Simulation summary

| formula | space group | method | volume per atom [Å³ per atom] | observed |
|---|---|---|---|---|
| antiperovskite Nd3InN | Pm-3m, cubic | r2SCAN | 25.4 | volume = 24.70 Å³/atom (diffraction) |
| zincblende GaN | F-43m, cubic | r2SCAN | 11.4 | GaN (P63mc): volume = 11.52 Å³/atom (diffraction) |
| Zn15BO16 | Cm | r2SCANh | 11.3 | - |
| NiPd2Te2 | Ibam, orthorhombic | r2SCAN+rVV10 | 18.4 | - |
| YPd2Al | Fm-3m, cubic | r2SCAN | 17.9 | - |
| ScIrO4 | P21/c, monoclinic | r2SCAN | 11.2 | - |
| RhPdB | P21/m, monoclinic | r2SCAN+rVV10 | 12.0 | - |
| VAlB | Cmcm, orthorhombic | r2SCAN | 10.8 | - |
| Hf4Ir2In5 | P2/m, monoclinic | r2SCAN | 20.9 | - |
| CuCdGaTe3 | Cm, monoclinic | HSE06 | 30.1 | - |
| ZrO2 | Pbcn, orthorhombic | r2SCAN | 12.4 | ZrO2 (P21/c): volume = 11.72 Å³/atom (diffraction) |
| SbO(AsO4) | P212121, orthorhombic | r2SCAN | 14.3 | volume = 14.04 Å³/atom (diffraction) |